DFT results

Formula; Symmetry; Case; Theory; Remark; Result; experiment
As2 Cu8 Gd1 P3; No. 59; -; PBE+U; -; largest single-site spin moment (m_max) 6.900 Bohr magnetons; -
Al2 F1 Fe1 O4; No. 1; -; r2SCAN; -; largest single-site spin moment (m_max) 4.100 Bohr magnetons; -
gadolinium nitride (GdN); No. 225; under biaxial strain of +0.5% in the (110) plane; PBE; -; "largest single-site spin moment (m_max) 6.804 Bohr magnetons; strain energy per atom 0.657 meV per atom; ⟨σ_∥⟩ (tension positive) 1.599 GPa"; GdN (Fm-3m): ordered moment 7 μB (film, 79.4 nm, for Gd, SQUID saturation magnetisation)
Gd1 In2 Ir4 Si4; No. 121; -; PBE+U; -; largest single-site spin moment (m_max) 6.920 Bohr magnetons; -
Cs3 F9 Fe1 Mn2; No. 194; -; r2SCAN; -; largest single-site spin moment (m_max) 4.600 Bohr magnetons; -
Na3 O6 Sr2 V1; No. 70; -; PBE+U; -; largest single-site spin moment (m_max) 0.000 Bohr magnetons; -
Gd2O2Se; P-3m1; -; HSE06; -; largest single-site spin moment (m_max) 6.852 Bohr magnetons; -
Sr2VOF6; Cc; -; PBE+U; -; largest single-site spin moment (m_max) 1.030 Bohr magnetons; -
Cs2Rb2Co2O5; C2/c; -; PBE+U; -; largest single-site spin moment (m_max) 2.880 Bohr magnetons; -
As1 Ce2 N1; No. 156; -; WC; -; largest single-site spin moment (m_max) 1.108 Bohr magnetons; -
Pb2SnRuO6; P4/mmm; at 9 GPa; r2SCAN; doubtful; largest single-site spin moment (m_max) 1.411 Bohr magnetons; -
chromium sulfide bromide (CrSBr); No. 59; FM; LDA (VWN); -; largest single-site spin moment (m_max) 2.737 Bohr magnetons; CrSBr (Pmmn): ordered moment 3.09 μB (for Cr, at 1.8 K, by neutron diffraction, on a powder)